DFT results

tetragonal Ba3SiO5 (I4/mcm) | DFT-r2SCAN | volume 16.7 Å³ per atom [measured: volume 16.62 Å³/atom (diffraction)]
orthorhombic CrVO3 (Cmcm) | r2SCAN+U | calculated band gap 0.57 eV
tetragonal Ba2YMn3O8 (P4/mmm) | DFT-r2SCAN (remark: the magnetic order is undecided) | largest atomic moment 3.47 μB | magnetisation 0.00 T | size of the spin polarisation at Fermi level 0.0 % | lead of parallel spins over the best other order -23 meV per magnetic atom
tetragonal LaCoO2F (P4/mmm) | DFT-r2SCAN | largest atomic moment 2.40 μB | magnetisation 0.00 T | lead of parallel spins over the best other order -184 meV per magnetic atom
MnFe2Se3 (I-4m2) | DFT-r2SCAN | calculated band gap 0.45 eV